Calculated properties

Y3P2Te in #164 was studied in r²SCAN, where its principal component of the electric field gradient at the phosphorus site equals 0.42 ×10²¹ V/m², its P quadrupolar asymmetry parameter η_Q equals 0.00, its principal component of the electric field gradient at the tellurium site equals 5.60 ×10²¹ V/m² and its Te quadrupolar asymmetry parameter η_Q equals 0.00.
Within r²SCAN, Pd3Ca2Li in #166 is found to have an Im ε_inter at ħω = 0.5 eV of 37, an Im ε_inter at ħω = 0.75 eV of 44, an Im ε_inter at ħω = 1 eV of 30, an Im ε_inter at ħω = 1.25 eV of 17, an Im ε_inter at ħω = 1.5 eV of 13 and an Im ε_inter at ħω = 2 eV of 12.
RuNi2Y6 in #71 was studied in r²SCAN, where its number of electrons outside the atoms per formula unit equals 0.53.
Within r²SCAN, Al5AgLa2 in #63 is found to have a lightness in the CIE L*a*b* color space of 82, a colour parameter a* of 3, a CIE b* of 0.00 and a colour coordinate C* (CIELAB) of 3.
Within r²SCAN+U, MoTiCa2O6 in #2 is found to have a minimum titanium–oxygen bond distance d_min of 1.94 Å, a minimum molybdenum–oxygen bond distance d_min of 1.98 Å and a minimum calcium–oxygen bond distance d_min of 2.34 Å.
Within r²SCAN+U, ScMn2O6 in #162 is found to have a magnetisation μ_0M of 0.63 T and a spin polarization P at the Fermi energy of 100 %.
Li4AgAl in Immm was studied in r²SCAN, where its reflectance at 450 nm equals 65 %, its reflectance at 550 nm equals 75 %, its reflectance at 633 nm equals 76 % and its reflectance at 650 nm equals 76 %.
GaMgYGe2 in #156 was studied in r²SCAN, where its minimum magnesium–germanium bond distance d_min equals 2.60 Å, its minimum gallium–germanium bond distance d_min equals 2.62 Å and its minimum yttrium–germanium bond distance d_min equals 2.95 Å.
MgPrSi2 in #141 was studied in r²SCAN, where its resistivity–mean free path product along the worst axis equals 60.2 ×10⁻¹⁶ Ω m².
Within r²SCAN+rVV10, InScGeBr6 in #149 is found to have a principal component of the electric field gradient at the bromine site of -15.5 ×10²¹ V/m², a Br quadrupolar asymmetry parameter η_Q of 0.31, a magnitude of C_Q(Br) of 116 MHz and a highest-frequency Br NQR line of 58.7 MHz.
TiTaRh6 in P4/mmm was studied in r²SCAN, where its reflectance at 450 nm equals 63 %, its reflectance at 550 nm equals 61 %, its reflectance at 633 nm equals 65 % and its reflectance at 650 nm equals 64 %.
AgRh2Sr5 in #140 was studied in r²SCAN, where its lightness in the CIE L*a*b* color space equals 77, its colour parameter a* equals -1, its CIE b* equals 2 and its colour coordinate C* (CIELAB) equals 3.
TiGaCs2I6 in #71 was studied in r²SCAN+U+rVV10, where its net magnetic moment μ equals 0.00 μ_B/atom.
GaRuMnMg in #216 was studied in r²SCAN, where its Im ε_inter at ħω = 3 eV equals 9.8 and its Im ε_inter at ħω = 5 eV equals 7.8.
SnPd9Ti2 in #123 was studied in r²SCAN, where its mean atomic volume equals 15.2 A^3/atom.
RuCrV2 in #123 was studied in r²SCAN, where its minimum vanadium–chromium bond distance d_min equals 2.57 Å and its minimum vanadium–ruthenium bond distance d_min equals 2.57 Å.
Within r²SCAN+rVV10 shifted to the HSE06 gap, C16H13ClO3 in #2 is found to have a direct optical absorption onset E_onset at 1 μm⁻¹ of 3.40 eV, a calculated absorption onset relative to the band gap of 0.10 eV, a direct optical absorption onset E_onset at 10 μm⁻¹ of 3.44 eV, a 589 nm absorption coefficient due to k-conserving transitions of 0.00 per μm and an ideal solar cell efficiency for a 0.5 μm thick absorber with direct absorption only of 1.4 %.
Within r²SCAN+rVV10, TeSeI2 in Cm is found to have a calculated band gap E_g of 0.41 eV.
Within r²SCAN, Co3FeZr2 in #166 is found to have a local magnetic moment on Zr of -0.42 Bohr magnetons, a local magnetic moment on Fe of 2.63 Bohr magnetons and a local magnetic moment on Co of 1.47 Bohr magnetons.
KRhZnH6 in P312 was studied in r²SCAN, where its m_e* in the ab plane equals 0.73 mₑ and its electron effective mass along c equals 1.2 mₑ.
Sc4SeS2 in #166 was studied in r²SCAN, where its Sc 3d projected DOS at the Fermi level (states/eV per Sc atom) equals 0.63, its Se 4p projected DOS at the Fermi level (states/eV per Se atom) equals 0.035 and its S 3p projected DOS at the Fermi level (states/eV per S atom) equals 0.067.
BiHgCs2H in #11 was studied in r²SCAN+rVV10, where its hull distance equals 14 meV per atom, its atomization energy per atom equals 1.81 eV atom⁻¹, its density ρ equals 5.83 g/cc and its heat of formation with spin-orbit effects included equals -0.390 eV atom⁻¹.
Within r²SCAN, Ga3InPd4Sr2 in #115 is found to have an avg. Bader vol. (Sr) of 18.7 Å^3, an avg. Bader vol. (Pd) of 23.8 Å^3, an avg. Bader vol. (In) of 21.5 Å^3 and an avg. Bader vol. (Ga) of 17.7 Å^3.
CHN5O3 in #9 was studied in r²SCAN+rVV10, where its E_form equals 0.07 eV atom⁻¹.
Within r²SCAN, YScHf2P4 in P2/m is found to have an Y 4d orbital occupancy per atom of 2.2, a Sc 3d orbital occupancy per atom of 1.8, an occupied Sc 3d band centre relative to E_F of -3.16 eV, a Hf 5d orbital occupancy per atom of 3.0, a P 3p orbital occupancy per atom of 3.9 and an occupied P 3p band centre relative to E_F of -3.78 eV.
Within r²SCAN, Li2Pb3US6 in C2/m is found to have an effective electron mass in the b direction of 6.7 mₑ, a m_n* at 8° to the bc-plane normal of 9.5 mₑ and an electron effective mass along a direction 8° from [001] of 21 mₑ.
V2NbKO8 in #62 was studied in HSE, where its calculated band gap E_g equals 3.95 eV.
Within GW (G0W0 from r²SCAN), YOF in P21/c is found to have a calculated band gap E_g of 7.51 eV. As measured, YOF (R-3m) has a band gap of 7.2 eV (powder).
TaTiMnO6 in #102 was studied in r²SCAN+U, where its E_form equals -2.90 eV atom⁻¹.
Within r²SCAN, Y3CoGa5 in P-62m is found to have a wavelength of the dip in reflectivity of 440 nm and a minimum reflectance of the dip of 50 %.
BiLaS3 in #11 was studied in r²SCAN+rVV10, where its La 5d orbital occupancy per atom equals 1.7, its La 4f orbital occupancy per atom equals 0.2, its lanthanum 4f band centre (filled states only, valence band top at zero) equals -1.55 eV, its Bi 6s orbital occupancy per atom equals 2.0, its bismuth 6s band centre (filled states only, valence band top at zero) equals -10.03 eV and its Bi 6p orbital occupancy per atom equals 2.1.
Within r²SCAN+rVV10, LiTl2PaSe4 in P2/m is found to have a Se 4p orbital occupancy per atom of 4.5 and a selenium 4p band centre (filled states only, valence band top at zero) of -2.10 eV.